Simulation summary

We ran PBE on TiTa2V5C4 (P3m1, #156) and found that its density of states within about 0.4 eV of the Fermi level is 0.631 states/eV per atom. We ran PBEsol on EuCa (P4/mmm, #123) (remark: not the ground state) and found that its formation energy is 0.03 eV/atom. When LiAsCr4O8 (I-4m2, #119) is calculated with revPBE, the magnetic moment is 0.00 μB/atom. Measurements on SnSe (Pnma) find a bulk modulus of 31 GPa (isothermal). We ran AM05 on rock-salt tin(II) selenide (Fm-3m, #225) and found that its bulk modulus is 54 GPa. We ran PBEsol on NaYSe2 (R-3m, #166) and found that its volume is 24.9 Å³/atom. Experimentally, unstrained Fe0.5Ni0.5 (alloy, Fm-3m) has an ordered moment of 2.6 μB (for Fe, neutron diffraction and magnetometry). When tetrataenite (NiFe) (under uniaxial strain of +1.5% in the [100] direction) is calculated with TPSS, the density of states within about 0.2 eV of the Fermi level is 0.610 states/eV per atom, the mean Fermi velocity is 4.877 10⁵ m/s, the spin polarisation near the Fermi level is -41.93 % and the largest spin moment on one atom is 2.603 μB. We ran r2SCAN on CdHg2Te3 (C2, #5) (remark: doubtful) and found that its mean electronic relative permittivity is 10.48 and its long-wavelength refractive index (mean over directions) is 3.237. When TaOS (Cmmm, #65) (at p = 8 GPa) is calculated with PET-OMat-S (machine-learned potential), the volume is 14.9 Å³/atom. We ran LDA on W2Mo2SeTe7 (Pm, #6) and found that its computed band gap is 0.00 eV. We ran PET-OMat-S (machine-learned potential) on Ni2AgSn (Fm-3m) (remark: without LO-TO splitting) and found that its highest zone-center phonon is 198 cm-1. When MnTe (manganese(II) telluride) (Fm-3m, #225) (+1.5% (111) biaxial strain, out-of-plane dimension fixed) is calculated with r2SCAN (remark: not the ground state), the magnetic moment is 2.41 μB/atom. We ran Stillinger-Weber (force field) on Cd2SeTe (P-4m2) (+2% biaxial strain in the (001) plane) and found that its energy relative to the unstrained cell is 5.499 meV/atom and its mean in-plane stress, positive in tension is 1.403 GPa. As measured, unstrained TiO2 (I41/amd) has a band gap of 3.4 eV. When TiO2 (titania) (Fd-3m, #227) (+3% (001) biaxial strain, out-of-plane dimension fixed) is calculated with r2SCAN, the computed band gap is 3.52 eV. When rock-salt ZrN (Fm-3m) (+4.5% biaxial strain in the (110) plane) is calculated with vdW-DF, the density of states within about 0.2 eV of the Fermi level is 0.359 states/eV per atom, the mean Fermi velocity is 9.288 10⁵ m/s, the energy relative to the unstrained cell is 64.45 meV/atom and the mean in-plane stress, positive in tension is 17.31 GPa. When LiSbS2 (I4_1/amd, #141) is calculated with r2SCAN, the energy relative to the P3m1 structure is -93.53 meV/atom. When Ti2MoN3 (I4/mmm, #139) (at p = 8 GPa) is calculated with PET-MAD-S 1.6 (machine-learned potential), the volume is 9.4 Å³/atom. When BaSrNiAsO6 (F-43m, #216) is calculated with PBEsol, the density is 6.522 g/cm³, the mean distance to the nearest neighbour is 2.069 Å, the lattice constant a is 7.736 Å and the mean distance from the As site to its 6 nearest neighbours is 1.892 Å. We ran PBEsol on ZrNbNi2 (Pm, #6) and found that its density of states within about 0.2 eV of the Fermi level is 1.099 states/eV per atom and its mean Fermi velocity is 1.889 10⁵ m/s. In the lab, GaN (P63mc) shows an electronic permittivity of 5.35 and a refractive index of 2.4 (wurtzite, at 555 nm, 300 K). When GaN (gallium(III) nitride) is calculated with PBEsol, the mean electronic relative permittivity is 6.048 and the long-wavelength refractive index (mean over directions) is 2.459. When HfTiVTe6 (P3m1, #156) is calculated with PBE+D3(BJ), the magnetic moment is 0.13 μB/atom. We ran PBEsol on Pt4GeSi3 (Pm) (+1.2% uniaxial strain along [100]) and found that its density of states within about 0.2 eV of the Fermi level is 0.240 states/eV per atom, its energy relative to the unstrained cell is 1.175 meV/atom and its uniaxial stress, positive in tension is 2.042 GPa. When MgZnF4 (P-42_1m, #113) is calculated with PBE0@PBE, the computed band gap is 8.02 eV. When InCu (P4/mmm, #123) is calculated with r2SCAN, the density of states within about 0.2 eV of the Fermi level is 0.325 states/eV per atom. We ran PET-MAD-S 1.6 (machine-learned potential) on Nb3AsP2 (Cm) (Cm order with 25% unlike pairs) and found that its volume is 16.5 Å³/atom. We ran PET-OMat-S (machine-learned potential) on Ni2HfMnO6 (R3, #146) (remark: not the ground state) and found that its bulk modulus is 164 GPa. We ran LDA+U on HfGeO4 (P-4m2) and found that its computed smallest direct gap is 1.059 eV. When Fe4Pt3Pd (Cmmm, #65) ((010) biaxial strain, ε = +1%) is calculated with RPBE, the magnetic moment is 1.66 μB/atom. When Te2V2O9 (Fdd2, #43) is calculated with PBE+U, the formation energy is -1.92 eV/atom. When GeSi3O8 (Cmmm) is calculated with SevenNet-0 (machine-learned potential), the volume is 8.4 Å³/atom. We ran HSE06 on a 2D form of AlP (aluminium phosphide) and found that its computed smallest direct gap is 3.438 eV. We ran PET-OMat-S (machine-learned potential) on CaLa4CdSe8 (I-4) and found that its volume is 26.7 Å³/atom. When SnSiO4 (Cmmm, #65) ((010) biaxial strain, ε = +1%) is calculated with rigid-ion Morse (force field), the energy relative to the unstrained cell is 4.222 meV/atom and the mean in-plane stress, positive in tension is 6.571 GPa.